Computed values

Formula & Symmetry & Case & lab value & Method & Remark & Result \\
\hline
MgZn$_{2}$O$_{3}$ (magnesium zinc oxide) & P3m1, #156 & +1.5% biaxial (0001) strain at constant perpendicular cell length & MgZn2O3 (alloy, P63mc): band gap = 3.99 eV (film, optical transmission) & DFT-r2SCAN & - & calculated E$_{g}$ (direct) 1.655 eV \\
ZnSiO$_{3}$ & C2/m, #12 & - & - & revTPSS & - & calculated bandgap 2.64 eV \\
P & - & sheet, biaxial strain ε$_{∥}$ = -0.8% & - & revPBE & without LO-TO splitting & ω$_{max}$(Γ) 461 cm^-1 \\
GeSi$_{11}$ & Cm, #8 & - & - & Tersoff (force field) & - & bulk modulus B$_{0}$ 96 GPa \\
TaCr$_{5}$N$_{6}$ (tantalum chromium nitride) & Cm, #8 & - & - & DFT-PBE & - & average Cr-site bond length (6 nearest neighbors) 2.054 Å \\
In$_{3}$GaTeSe$_{3}$ & P3m1, #156 & at 2 GPa & - & PBE+D3(BJ) & - & frequency of the lowest Γ-point optical mode (negative values denote imaginary frequencies) 24.01 cm^-1 \\
ordered Sn$_{0.1}$Si$_{0.4}$Ge$_{0.5}$ & R3m, #160 & -2.25% biaxial (0001) strain at constant perpendicular cell length & - & DFT-PBEsol & - & mean nearest-neighbour distance 2.390 Å; shortest Sn–neighbor distance in the first coordination shell 2.518 Å; largest Sn–ligand distance in the first coordination shell 2.606 Å \\
MnFe$_{2}$Ni$_{3}$ intermetallic & Pmmm, #47 & biaxially strained by -3.6% in the (100) plane & - & MEAM (force field) & - & E$_{strain}$ 31.45 meV per atom; direction-averaged in-plane stress σ$_{ip}$ (positive for tension) -12.29 GPa \\
NiCuIn & P3m1 & - & - & DFT-PBEsol & - & cell parameter a 4.269 Å; c lattice constant 10.60 Å; theoretical density 9.416 g cm⁻³; mean nearest-neighbour distance 2.555 Å \\
Ni$_{2}$SbBr & P$\bar{6}$m2, #187 & at 10 GPa & - & DFT-PBEsol & - & cell parameter a 3.774 Å; c lattice constant 5.094 Å; theoretical density 8.434 g cm⁻³; mean nearest-neighbour distance 2.521 Å; average Sb-site bond length (6 nearest neighbors) 2.518 Å \\
KAuH$_{2}$O$_{2}$ & Pm, #6 & - & - & SevenNet-0 (machine-learned potential) & - & Voigt–Reuss–Hill shear modulus 10.46 GPa; Young's modulus (Voigt–Reuss–Hill average) 28.19 GPa \\
BaAl$_{2}$HfO$_{6}$ (barium aluminum hafnium oxide) & R32, #155 & - & - & DFT-r2SCAN & - & volume per atom 10.8 Å³ per atom \\
WPtS4 & P-6m2 & - & - & optB88-vdW & - & N(E) within ~0.2 eV of E$_{F}$ 0.519 states/eV per atom \\
WMo4C5 & Amm2 & - & - & DFT-PBE & - & N(E) within ~0.2 eV of E$_{F}$ 0.203 states/eV per atom \\
Al & Im$\bar{3}$m, #229 & - & Al (Fm-3m): density = 2.699 g/cm³ (298 K, hard drawn) & DFT-r2SCAN & - & theoretical density 2.781 g cm⁻³; mean nearest-neighbour distance 2.756 Å; cell parameter a 3.182 Å; shortest Al–X distance (X any atom) 2.756 Å \\
GaAlO$_{3}$ (gallium aluminum oxide) & R3c, #161 & at the lattice parameters of LuAlO$_{3}$ & - & DFT-PBE & - & mean nearest-neighbour distance 1.981 Å; average Ga-site bond length (6 nearest neighbors) 2.096 Å \\
In$_{3}$Ga$_{2}$AlAs$_{6}$ (indium gallium aluminum arsenide) & P3m1, #156 & - & - & PET-OMat-S+D3(BJ) (machine-learned potential) & - & frequency of the lowest Γ-point optical mode (negative values denote imaginary frequencies) 27.73 cm^-1 \\
YCuSe$_{2}$ (yttrium copper selenide) & P2$_{1}$/c, #14 & biaxially strained by +1.5% in the (100) plane & unstrained YCuSe2 (trigonal, P-3): density = 5.57 g/cm³ (X-ray) & DFT-PBEsol & - & cell parameter a 6.366 Å; unit-cell edge length b 7.334 Å; c lattice constant 7.082 Å; theoretical density 6.266 g cm⁻³; mean nearest-neighbour distance 2.522 Å; shortest Se–neighbor distance in the first coordination shell 2.406 Å \\
Ni3S2 & R32 & +3% biaxial strain in the (0001) plane, other dimensions held & - & MACE-MPA-0 (machine-learned potential) & - & frequency of the lowest Γ-point optical mode (negative values denote imaginary frequencies) 123.2 cm^-1 \\
PdNi intermetallic & P$\bar{6}$m2, #187 & biaxially strained by +0.75% in the (10$\bar{1}$0) plane & - & MEAM (force field) & - & E$_{strain}$ 1.302 meV per atom; direction-averaged in-plane stress σ$_{ip}$ (positive for tension) 2.081 GPa \\
ordered Ge$_{0.4}$Si$_{0.6}$C & P3m1, #156 & biaxially strained by -1.5% in the (0001) plane & - & SCAN & - & calculated bandgap 2.03 eV \\
Y$_{2}$Ga$_{2}$AlN$_{5}$ (yttrium gallium aluminum nitride) & R$\bar{3}$m, #166 & - & - & MACE-MPA-0 (machine-learned potential) & - & C44 73.08 GPa; Hill-averaged Poisson ratio 0.337; speed of sound (longitudinal, polycrystalline) 6.568 km s⁻¹; isotropic aggregate V$_{S}$ 3.256 km s⁻¹; Debye characteristic temperature from elastic data 483.8 K \\
CdSn$_{2}$MgO$_{4}$ (cadmium tin magnesium oxide) & Pmm2, #25 & at 6 GPa & - & DFT (LDA) & - & volume per atom 14.0 Å³ per atom \\
BaPbCl6 & R-3m & - & - & DFT-PBEsol & - & reciprocal of the direction-averaged inverse hole effective mass 1.577 m0 \\